Compound	Space group	Case	Functional	Remark	Result	measured
Ga4Al4NP7	P1	In substituting for Ga (site 1 of 4), 1 in 8	HSE06	-	calculated widest gap near the Fermi level 0.930 eV; calculated gap between filled and empty levels 0.930 eV	-
ordered GaSe0.75S0.25	No. 31	-	HSE06+D3(BJ)	-	calculated widest gap near the Fermi level 1.962 eV; calculated gap between filled and empty levels 1.962 eV	-
In2Ga3N5	I-4m2	As substituting for N (site 2 of 3), 1 in 25	r2SCAN	-	calculated widest gap near the Fermi level 0.552 eV; calculated gap between filled and empty levels 0.552 eV	In2Ga3N5 (alloy, P63mc): band gap 2.05 eV (film, optical transmission)
At2 Mn1	No. 12	neutral Cu interstitial defect (Cu_i), 36-site supercell	BEEF-vdW	-	calculated widest gap near the Fermi level 1.127 eV; calculated gap between filled and empty levels 0.000 eV	-
As1 Be1 Ge1 P1	No. 24	neutral Ge-on-P antisite (Ge_P), 64-site supercell	PBEsol	-	calculated widest gap near the Fermi level 0.428 eV; calculated gap between filled and empty levels 0.000 eV	-
Be1 Ge1 Te4 Tl2	No. 121	-	r2SCAN+SOC	-	calculated widest gap near the Fermi level 0.535 eV; calculated gap between filled and empty levels 0.535 eV	-
Bi2 Br7 Cs1	No. 2	Sn incorporated on the Bi sublattice (Sn_Bi) (site 2 of 2), substitution level 1/8	HSE06	-	calculated widest gap near the Fermi level 1.746 eV; calculated gap between filled and empty levels 0.862 eV; net spin moment of the cell 1 μB; largest spin moment on one atom 0.257 μB	-
Bi4 Ge1 Te7	No. 164	Pt incorporated on the Bi sublattice (Pt_Bi) (site 2 of 2), substitution level 1/12	DD-RSH-CAM	-	calculated widest gap near the Fermi level 0.243 eV; calculated gap between filled and empty levels 0.000 eV; net spin moment of the cell 1 μB; largest spin moment on one atom 0.304 μB	undoped Bi4 Ge1 Te7 (P-3m1): band gap 0.21 eV (powder, temperature dependence of resistivity in the intrinsic region)
Mg2CdZnSe4	P3m1	-	HISS	-	calculated widest gap near the Fermi level 2.742 eV; calculated gap between filled and empty levels 2.742 eV	-
Cu2 Mn1 Se4 Si1	No. 121	neutral Li interstitial defect (Li_i), 32-site supercell	r2SCANh	doubtful: the moment doesn't fit the electron count, so bands are partly filled on this k-mesh	calculated widest gap near the Fermi level 1.124 eV; calculated gap between filled and empty levels 0.000 eV; net spin moment of the cell 19.25 μB; largest spin moment on one atom 4.400 μB	-
Ba1 Ni2 O8 P2	No. 148	Sn incorporated on the P sublattice (Sn_P), substitution level 1/8	PBEsol	not the ground state	calculated widest gap near the Fermi level 0.832 eV; calculated gap between filled and empty levels 0.069 eV	-
P2 Se1	No. 11	Si incorporated on the P sublattice (Si_P) (next to 3 P), substitution level 1/16	HSE06+D3(BJ)	-	calculated widest gap near the Fermi level 0.416 eV; calculated gap between filled and empty levels 0.000 eV	-
γ-TeO2	P212121	Ti substituting for Te, 1 in 8	ωB97X	-	calculated widest gap near the Fermi level 9.066 eV; calculated gap between filled and empty levels 9.066 eV	undoped TeO2 (amorphous): optical gap 3.37 eV
C2 Cl1 N2 Ni1 Rb1	No. 139	neutral Cl-on-N antisite (Cl_N), 28-site supercell	DD-PBE0	doubtful	calculated widest gap near the Fermi level 1.766 eV; calculated gap between filled and empty levels 1.766 eV	-
rhombohedral BiAlO3	R3c	Ga substituting for Al, 1 in 8	GW (G0W0 from HSE06)	-	calculated widest gap near the Fermi level 4.349 eV; calculated gap between filled and empty levels 4.349 eV	-
cubic antiperovskite rubidium auride oxide	-	-	r2SCAN+D3(BJ)-ATM	-	calculated widest gap near the Fermi level 0.297 eV; calculated gap between filled and empty levels 0.297 eV	-